formula & space group & case & theory & remark & result & measured \\
\hline
hexagonal Sc2N & P63mc & biaxially strained by +3.6% in the (11-20) plane & PET-MAD-S 1.6 (machine-learned potential) & - & lowest optical phonon at the zone centre (negative if imaginary) 53.82 cm⁻¹ & - \\
monoclinic ScAlPAs & Cm & - & PET-OMat-S (machine-learned potential) & - & lowest optical phonon at the zone centre (negative if imaginary) 46.81 cm⁻¹ & - \\
hexagonal MgCuZn2 & P63/mmc & - & PET-MAD-S 1.6 (machine-learned potential) & - & lowest optical phonon at the zone centre (negative if imaginary) 44.26 cm⁻¹ & - \\
orthorhombic ordered YNi2SiAs0.5P0.5 & Amm2 & - & DFT (PBEsol) & - & longitudinal speed of sound in a polycrystal 6.224 km/s; transverse speed of sound in a polycrystal 3.463 km/s; elastic Debye temperature 470.9 K & - \\
CrVO4-type indium vanadate & - & - & MN15-L & - & calculated band gap 3.98 eV & - \\
B1 aluminum nitride & - & -3.6% biaxial strain parallel to (001), zero out-of-plane strain & r2SCAN+D3(BJ)-ATM & - & static permittivity 14.6 & unstrained AlN (P63mc): static permittivity 8.8 (at 10 GHz) \\
hexagonal Ni3InSn2 & P6/mmm & - & DFT-LDA & doubtful: it includes the strain energy of another functional's geometry & energy of formation -0.31 eV/atom & - \\
triclinic K2SnSe3 & P-1 & biaxially strained by -1.5% in the (001) plane & HSE06 hybrid DFT & - & calculated band gap 2.64 eV & - \\
PdSnSeS2 & C2/m & - & rVV10 & - & hole mass (harmonic mean over directions) 1.306 m_e; shear modulus (Hill average) 11.02 GPa; Young's modulus (Hill average) 29.51 GPa; highest zone-centre vibration of the computed cell 341.1 cm⁻¹; energy of mixing from PdSnSe3 and PdSnS3 in the C2/m structure -3.541 meV/atom; Poisson's ratio (Hill average) 0.339 & - \\
SO2 & P21 & at 6 GPa & HSE06+D3 & - & calculated band gap 3.27 eV & - \\
tetragonal ScZrN2 & P4/mmm & [110] axis strained uniaxially by -1.5% & optB88-vdW & - & volume 11.6 Å³/atom & - \\
triclinic ordered Ta0.75Nb0.25AsO & P1 & - & HSE06 hybrid DFT & - & energy of formation -1.32 eV/atom & - \\
orthorhombic Sc4AsSe3 & Cmmm & biaxially strained by +2% in the (001) plane & r2SCAN meta-GGA & - & density of states within about 0.2 eV of the Fermi level 0.487 states/eV per atom; energy relative to the unstrained cell 7.928 meV/atom; mean in-plane stress, positive in tension 3.045 GPa & - \\
cubic NbSi & P213 & - & optPBE-vdW & - & calculated band gap 0.00 eV & - \\
monoclinic CuBi2CrO6 & C2/m & - & DFT (PBEsol) & - & density of states within about 0.4 eV of the Fermi level 0.361 states/eV per atom; spin polarisation near the Fermi level 74.53 %; largest spin moment on one atom 1.596 μB & - \\
ScAl5N6 & P-4m2 & -1.6% biaxial strain in the (110) plane & DFT (PBEsol) & - & energy relative to the unstrained cell 4.468 meV/atom; mean in-plane stress, positive in tension -4.062 GPa & - \\
tetragonal La2Cr2O3S2 & I4/mmm & - & HSE06 hybrid DFT & not the ground state & net moment 0.89 μB/atom & - \\
cubic FeRhCoSi & F-43m & - & HISS & - & net moment 1.50 μB/atom & - \\
TaNbV3 & Cm & at 12 GPa & MS0 & - & calculated band gap 0.00 eV & - \\
trigonal Sn3Ge8Pb & P3m1 & biaxially strained by -1.5% in the (11-20) plane & GFN1-xTB (tight binding) & without LO-TO splitting & top optical phonon 247 cm-1 & - \\
triclinic In2AlGa3N6 & P1 & - & r2SCAN+D3(BJ) & - & mean electron mass 0.15 m_e & - \\
BaCdO2 & P3121 & - & MACE-MPA-0 (machine-learned potential) & - & volume 20.6 Å³/atom & BaCdO2 (Pnma): volume 16.86 Å³/atom (diffraction) \\
tetragonal TaRuRh2 & P4/mmm & - & PBEsol+DMFT & - & largest lasting moment of a d shell in the paramagnet 0.146 μB; largest instantaneous moment of a d shell 1.532 μB; mass enhancement of the quasiparticles 1.164 & - \\
rhombohedral MgHfN2 & R-3m & under an applied pressure of 7.5 GPa & DFT (PBEsol) & without LO-TO splitting & top optical phonon 671 cm-1 & - \\
ScY4N5 & I4/m & - & HSE06 hybrid DFT & - & energy of formation -1.85 eV/atom & - \\
inverse perovskite Sc3InN & - & [110] axis strained uniaxially by -1.2% & PET-OMat-S (machine-learned potential) & - & volume 17.8 Å³/atom & unstrained Sc3InN (Pm-3m): volume 17.60 Å³/atom (diffraction) \\
triclinic ordered SeIBr0.75Cl0.25 & P1 & - & HSE06+D3(BJ) & - & mean electron mass 1.17 m_e & - \\
orthorhombic KBa2SbO5 & Immm & - & DFT-LDA & - & energy of formation -2.42 eV/atom & - \\
trigonal Sc2MnNi2Sn & P-3m1 & constrained to the Sc2MnRu2Sn lattice & AM05 & - & density of states within about 0.2 eV of the Fermi level 0.957 states/eV per atom; spin polarisation near the Fermi level -35.28 %; largest spin moment on one atom 3.486 μB & - \\
cubic carbon & Fd-3m & sheared by +2.25% between the [001] and [110] axes & G0W0+BSE & - & refractive index at 589 nm with excitons 2.457 & unstrained C (diamond, Fd-3m): refractive index 2.4195 (at 589 nm) \\
hexagonal yttrium disilicide & - & [0001] axis strained uniaxially by +1.6% & HSE06 hybrid DFT & - & density of states within about 0.2 eV of the Fermi level 0.593 states/eV per atom; mean Fermi velocity 6.652 10⁵ m/s; uniaxial stress, positive in tension 1.335 GPa & - \\
monoclinic BiIn2SbTe6 & Cm & sheared by +2.25% between the [100] and [010] axes & r2SCAN+D3(BJ)+SOC & doubtful: the k-mesh, or the interpolation on it, may be too coarse & density of states within about 0.2 eV of the Fermi level 0.092 states/eV per atom & - \\